formula & space group & system & functional & remark & result & measured \\
\hline
Li$_2$TaNbO$_6$ (lithium tantalum niobium oxide) & R3, no. 146 & +1.2% biaxial strain in the (0001) plane & PET-OMAD-S (machine-learned potential) & - & volume 10.7 A^3/atom & - \\
intermetallic YCu$_4$Al$_8$ & I4/mmm, no. 139 & +1.5% uniaxial strain along [110] & PBE & - & density of states N(E) averaged over approximately E$_F$ ± 0.4 eV 0.283 states/eV per atom; strain energy 1.642 meV/atom; axial stress under uniaxial loading (tensile positive) 2.350 GPa & - \\
CsCl-type silver(I) fluoride & - & -1% biaxial strain in the (001) plane & PBEsol & doubtful & density of states N(E) averaged over approximately E$_F$ ± 0.2 eV 0.148 states/eV per atom & - \\
titanium dioxide & P3$_1$21, no. 152 & - & GW (G0W0 from PBE) & - & theoretical energy band gap 5.61 eV & TiO2 (TiO2(B)): band gap 3.0 eV (n-type) \\
GaYN$_2$ (gallium yttrium nitride) & P3m1, no. 156 & - & PBE0@PBE & - & theoretical energy band gap 2.76 eV & - \\
GaSbSeTe$_2$ & - & freestanding sheet & PBEsol & doubtful & ionization potential (IP) 5.21 eV & - \\
germanium monosulfide & - & freestanding sheet, on the lattice of GeSe & HSE06 & - & ionization potential (IP) 5.76 eV & - \\
rutile germania & - & -0.75% uniaxial strain along [001] & PBEsol & - & lattice parameter along the a axis 4.438 Å; c 2.865 Å; theoretical density 6.157 g/cm³; mean NN distance 1.879 Å; min. O–1NN distance 1.879 Å; maximum first-shell bond length around oxygen 1.922 Å & unstrained GeO2 (P42/mnm): a = 4.396 Å (298 K, X-ray powder diffraction); unstrained GeO2 (α, tetragonal, P42/mnm): density 6.239 g/cm³ (293 K) \\
MnVO4 & Cmmm & - & MACE-MPA-0 (machine-learned potential) & - & volume 10.8 A^3/atom & - \\
TiSnS$_4$ (titanium tin sulfide) & - & freestanding sheet, +2% biaxial strain in its plane & HSE06 & - & electron affinity χ 6.21 eV & - \\
Ba2CoMoO6 & Fm-3m & - & vdW-DF2 & - & total magnetic moment per atom 0.30 μB/atom & - \\
C49 titanium disilicide & - & -1% uniaxial strain along [010] & LDA & - & density of states N(E) averaged over approximately E$_F$ ± 0.2 eV 0.268 states/eV per atom & - \\
Cl$_2$P$_2$RuW & P$\bar{6}$m2, no. 187 & - & PBEsol & doubtful: it includes the strain energy of another functional's geometry & enthalpy of formation -0.12 eV per atom & - \\
InAlCdO$_4$ (indium aluminum cadmium oxide) & R3m, no. 160 & - & PBEsol & - & enthalpy of formation -1.96 eV per atom & - \\
intermetallic Ni$_3$Pd & C2/m, no. 12 & - & EAM (force field) & without LO-TO splitting & top zone-centre optical mode 288 cm⁻¹ & - \\
isoferroplatinum (FePt$_3$) & - & - & r2SCAN & not the ground state & total magnetic moment per atom 1.18 μB/atom & Fe0.25Pt0.75 (alloy, Fm-3m): saturation moment per atom 0.94 μB (4.2 K, magnetization) \\
Li$_3$PS$_3$Se & Amm2, no. 38 & - & MACE-MPA-0+D3(BJ) (machine-learned potential) & - & volume 19.2 A^3/atom & - \\
CP$_2$V$_4$ & P$\bar{6}$2m, no. 189 & - & PBE & - & total magnetic moment per atom 0.00 μB/atom & - \\
W$_3$MoSe$_8$ (tungsten molybdenum selenide) & Pmm2, no. 25 & - & PBE+D3(BJ) & - & hole effective mass m$_h$* harmonically averaged over directions 0.867 mₑ & - \\
SrCaTi$_2$O$_6$ (strontium calcium titanium oxide) & P4mm, no. 99 & on the lattice of SrPbTi2O6 & PBE+U & - & theoretical smallest direct gap 2.431 eV & - \\
TiTa$_2$Nb$_2$N$_5$ (titanium tantalum niobium nitride) & R3m, no. 160 & - & r2SCAN & - & density of states N(E) averaged over approximately E$_F$ ± 0.2 eV 0.433 states/eV per atom & - \\
Mg2CdZn5O8 & R3m & +1.5% biaxial strain in the (0001) plane & PBE & - & theoretical energy band gap 0.39 eV & - \\
Y2GaSn2As & Amm2 & -1.6% uniaxial strain along [100] & PBE & - & maximum first-shell bond length around yttrium 3.443 Å; avg. transverse strain ε$_T$ 0.454 % & - \\
C$_7$Mo$_2$Si$_5$ & R3m, no. 160 & - & PBEsol & - & enthalpy of formation 0.01 eV per atom & - \\